Simulation summary

TaBa2O5 (P2_1, #4) by r²SCAN -> atomic volume 16.0 A^3/atom
HfSc7O4N4 (R-3m, #166) by r²SCAN -> atomic volume 11.2 A^3/atom
rock-salt ZrC (Fm-3m, #225), spin-paired calculation by r²SCAN -> atomic volume 13.1 A^3/atom [experimental value: ZrC (Fm-3m): volume = 12.98 Å³/atom (298 K, diffraction)]
AuInHfF6 (P21/c) by r²SCAN -> atomic volume 14.9 A^3/atom
FeIr (R-3m) by r²SCAN -> atomic volume 13.3 A^3/atom
HfInYTe5 (P1, #1) by r2SCAN+rVV10 -> atomic volume 34.4 A^3/atom
PdSi3 (Pmc21), no spin by r²SCAN -> atomic volume 17.8 A^3/atom
ZrSc2Y2P3 (P2_1/m, #11) by r2SCAN+rVV10 -> atomic volume 20.9 A^3/atom
antiperovskite InEr3C (Pm-3m, #221) by r²SCAN -> atomic volume 22.7 A^3/atom
NbAgO4 (P2_1/c, #14) by r²SCAN -> atomic volume 11.7 A^3/atom
SeO2 (Pbcm, #57), spin-paired calculation by r2SCAN+rVV10 -> atomic volume 13.9 A^3/atom [experimental value: SeO2 (P42/mbc): volume = 14.75 Å³/atom (286 K, diffraction)]
Cr3Sc2Ge4 (Pnma, #62) by r²SCAN -> atomic volume 16.5 A^3/atom
TlFeO2 (P63mc) by r²SCAN -> atomic volume 18.8 A^3/atom
rock-salt ScSb (Fm-3m, #225) by r²SCAN -> atomic volume 25.4 A^3/atom [experimental value: volume = 25.14 Å³/atom (diffraction)]
CoFe3In3O10 (R3m) by r2SCAN+U -> atomic volume 11.8 A^3/atom
Cu3Sb (Fm-3m) by r2SCAN+rVV10 -> atomic volume 14.5 A^3/atom
Cu2CoGeAs3 (P-1, #2) by r2SCAN+rVV10 -> atomic volume 15.6 A^3/atom
Ag2HfO3 (Immm) by r²SCAN -> atomic volume 13.2 A^3/atom
ScSb3S6 (C2/m, #12) by r2SCAN+rVV10 -> atomic volume 23.9 A^3/atom
GaMg2PN4 (Pc, #7) by r2SCAN+rVV10 -> atomic volume 10.9 A^3/atom
Ga2Ir2Th3 (Immm, #71) by r2SCANh -> atomic volume 23.1 A^3/atom
Ni2Ra2O5 (R32, #155) by r2SCAN+U -> atomic volume 19.5 A^3/atom
Ba3MoS6 (P1) by r²SCAN -> atomic volume 28.4 A^3/atom
Fe4YBaSi4 (P4/mmm, #123) by r²SCAN -> atomic volume 17.9 A^3/atom
Hg4AgSbTe3 (P-43m, #215) by r2SCAN+rVV10 -> atomic volume 31.7 A^3/atom
AuCuGe (Cmcm, #63) by r²SCAN -> atomic volume 15.6 A^3/atom
AlLa2O4 (I4/mmm, #139) by r²SCAN -> atomic volume 12.8 A^3/atom
AlCo2LaO5 (P1, #1) by r2SCAN+U -> atomic volume 11.2 A^3/atom
Nb2SiO5 (Fdd2, #43) by r²SCAN -> atomic volume 12.9 A^3/atom
Nb2RhO7 (C2/c, #15) by r2SCAN+rVV10 -> atomic volume 11.3 A^3/atom
TiO4C (P2_12_12_1, #19) by r2SCAN+rVV10 -> atomic volume 10.7 A^3/atom
Li2Mg3BiSbTe (P3m1) by r2SCAN+rVV10 -> atomic volume 27.1 A^3/atom